crystal	symmetry	system	lab value	functional	remark	calculated energy gap [eV]
TaZr	Cmmm	-	-	PBEsol	-	0.0
Si9Ge3N16	P1	-	-	GFN1-xTB (tight binding)	-	4.0
K6NI3	Fm-3m	-	-	HSE06	-	0.6
In4Te2SeS	P3m1	P3m1 order with 25% unlike pairs	-	LDA	doubtful: the gap is so narrow that the bands may be crossed or inverted	0.1
CdSn3O4	-	sheet, on the lattice of PbSn3O4	-	r2SCAN	-	1.9
InBi2SbTe6	-	two-dimensional structure	-	MS2	-	0.7
L12 ScPt3	Pm-3m	-	-	AM05	-	0.0
NiSnPF	P4/mmm	-	-	LDA+U	-	0.0
Pt6GeSi2	P-62m	-1% uniaxial strain along [11-20]	-	PBE	-	0.0
W2GaCuO8	P2	-	-	PBE	-	0.5
WSeTe	P6_3mc	+1.5% biaxial strain in the (0001) plane	-	HSE06@PBE	-	1.0
VTiW2O8	Pmmm	-1.5% biaxial strain in the (001) plane	-	PBE	doubtful	0.0
Cs2NaSbCl6 double perovskite	Fm-3m	-	-	HSE06	-	3.9
W3Nb2C2N3	Pm	+1% biaxial strain in the (010) plane	-	LDA	-	0.0
HfSi6C7	R3m	-	-	PBE	-	1.1
rutile TiO2	-	-	band gap = 3.0 eV (rutile, direct)	PBEsol	-	1.9
Zn2CdO3	Cm	-	-	LDA	-	0.2
Fe3PtNi	P4mm	+2.4% uniaxial strain along [001]	-	PBEsol	-	0.0
Li2GeS3	Cc	-	-	PBE	-	2.4
CrKS2	R-3m	spins ferromagnetic	-	TPSS	-	1.4
Ti2PbSrO6	P4/mmm	-	Pb0.5Sr0.5TiO3 (alloy): optical gap = 3.55 eV (film)	HSE06	-	3.2
SnGeSi2O8	Pmmm	+2.4% uniaxial strain along [010]	-	HSE06@PBE	-	4.1
CdK2SiSe4	I-4	-	-	PBE+D3(BJ)+U	-	2.0
Ge9Sn	Imm2	-	Ge0.9Sn0.1 (alloy, Fd-3m): smallest direct gap = 0.53 eV (film, 59 nm, 82 K, photovoltage spectroscopy)	r2SCAN	-	0.0